Simulation summary

| compound | symmetry | method | volume per atom [A^3/atom] | experiment |
|---|---|---|---|---|
| YCuIn | P-62m | r2SCAN | 20.9 | - |
| Sr₂Pd₄AgSb₃ | P-4m2 | r2SCAN | 22.8 | - |
| Ba₃IrZn | P2₁/m | r2SCAN+rVV10 | 38.0 | - |
| Rb3Hg2ZnF9 | P-3m1 | r2SCAN | 16.8 | - |
| SrIrPdIn₂ | P4/nmm | r2SCAN | 22.9 | - |
| Na2CuBr4 | C2/m | r2SCAN+rVV10 | 27.1 | - |
| Sr₄Al₃Sn | Pmm2 | r2SCAN | 34.0 | - |
| SrCmN₂ | R-3m | r2SCAN | 16.7 | - |
| RaAuO₂ | C2/m | r2SCAN | 19.2 | - |
| Rb₂HgCdSb₂ | P-6m2 | r2SCAN+rVV10 | 36.2 | - |
| ScMgNiCu | F-43m | r2SCAN | 15.3 | - |
| Mg₄Pd₃ | R-3 | r2SCAN | 16.4 | - |
| Rb₂Co₂PtS₄ | Fmmm | r2SCAN | 23.3 | - |
| Sc₈AsP₃Te₃ | R-3m | r2SCAN | 22.8 | - |
| CaHf₄N₅ | R-3m | r2SCAN | 12.1 | - |
| Gd₇CoI₁₂ | P1 | r2SCAN+rVV10 | 36.5 | Gd7CoI12 (R-3): volume 36.61 Å³/atom (110 K, diffraction) |
| Ir₅GaAl₄ | P4/mmm | r2SCAN | 13.5 | - |
| AgV₄S₈ | F-43m | r2SCAN | 18.4 | - |
| PbMgCoF₆ | P-31c | r2SCAN+U | 14.3 | - |
| Ba₃Cu₂Al₂F₁₆ | P2₁ | r2SCAN+U | 13.4 | volume 13.51 Å³/atom (diffraction) |
| TiCoRuSi | F-43m | r2SCAN | 12.6 | - |
| NaAg₂PO₄ | I-42m | r2SCAN | 13.3 | - |
| C₁₄H₁₀O₅ | P-1 | r2SCAN+rVV10 | 9.3 | - |
| Y2SnGe2 | Cmmm | r2SCAN | 23.6 | - |
| SrCuCrS₃ | Cmcm | r2SCAN | 18.7 | - |
| NaReF₈ | P4/nmm | r2SCAN | 12.1 | - |
| LaIrZn₃ | Cmcm | r2SCAN | 19.0 | - |
| NaSrB₅O₉ | P2₁/c | r2SCAN | 10.9 | - |
| Ba₅Hg₂Sb₄O₂ | C2/m | r2SCAN+rVV10 | 29.2 | - |
| BaLa₅Se₈ | I-4 | r2SCAN+rVV10 | 27.4 | - |
| La2Cu7Al | P-4m2 | r2SCAN | 17.4 | - |
| La₂MnPt₃Ge₄ | P-4m2 | r2SCAN | 19.6 | - |